Simulation summary

* La2KRbS4 (#12): PET-OMat-S+D3(BJ) (machine-learned potential) isotropic shear modulus μ (Hill approximation) 23.25 GPa, Young's modulus (Voigt–Reuss–Hill average) 58.34 GPa, polycrystalline Poisson's ratio ν (Hill average) 0.255, polycrystalline P-wave velocity 4.322 km s⁻¹, polycrystalline transverse sound velocity 2.479 km s⁻¹, elastic Debye temperature θD 266.5 K
* Al3NiRhIr (#156): PBEsol volume 12.9 Å³/atom
* CdZn5O6 (P3m1), -0.5% biaxial strain in the (0001) plane: PET-OMat-S (machine-learned potential) E_strain 0.401 meV atom⁻¹, ⟨σ∥⟩ (tension positive) -0.977 GPa
* Cd2SeTe (R3m), +1.5% biaxial strain in the (0001) plane: PET-OMat-S (machine-learned potential) lowest zone-center optical phonon frequency (negative if imaginary) 31.76 1/cm
* TaTi (#65): EAM (force field) volume 17.9 Å³/atom
* Al4P2BiSb (#25), +2.4% [010] uniaxial strain, lateral dimensions fixed: MACE-MPA-0 (machine-learned potential) E_strain 4.422 meV atom⁻¹, uniaxial stress (tension positive) 2.271 GPa
* Hf3N2 (R3m), -0.8% biaxial strain in the (10-10) plane: PBE density of states N(E) averaged over approximately EF ± 0.2 eV 0.590 states/eV per atom, E_strain 2.433 meV atom⁻¹, ⟨σ∥⟩ (tension positive) -3.392 GPa
* ferroelectric LiTaO3 (R3c): PBEsol isotropic shear modulus μ (Hill approximation) 91.34 GPa, Young's modulus (Voigt–Reuss–Hill average) 222.5 GPa, elastic stiffness constant C11 236.0 GPa, elastic stiffness constant C12 51.83 GPa, elastic stiffness constant C13 86.15 GPa [experimental value: shear modulus 92.02 GPa (trigonal, 298 K, Hill average of measured adiabatic single-crystal elastic constants), Young's modulus 200 GPa (approximate value), C11 228 GPa (single crystal), C12 46.43 GPa (296 K, ultrasonic velocities), C13 80 GPa (trigonal, single crystal, constant electric field)]
* MoW2VS8 (#187), in the NbW2MoS8 lattice: PBE+D3(BJ) density of states N(E) averaged over approximately EF ± 0.4 eV 0.149 states/eV per atom, spin polarization near EF -26.19 %, largest single-site spin moment (m_max) 0.743 μ_B
* NbTaTi2Si2Ge2 (#25), (010) in-plane biaxial strain of +2%, no out-of-plane cell relaxation: PBEsol (remark: doubtful: it includes the strain energy of another functional's geometry) E_strain 25.84 meV atom⁻¹
* NaLi2CuZrSe4 (P-42m): rVV10 (remark: doubtful: it includes the strain energy of another functional's geometry) ΔHf -1.02 eV/atom
* Al2NP (#156), biaxially strained by +2% in the (0001) plane: PBEsol length of lattice vector a 3.529 angstrom, c-axis length 5.706 angstrom, theoretical density 2.670 g/cm3, mean nearest-neighbour distance 2.037 angstrom, minimum first-shell coordination distance d_min of P 2.264 angstrom, distance from phosphorus to the furthest atom in its first coordination sphere 2.365 angstrom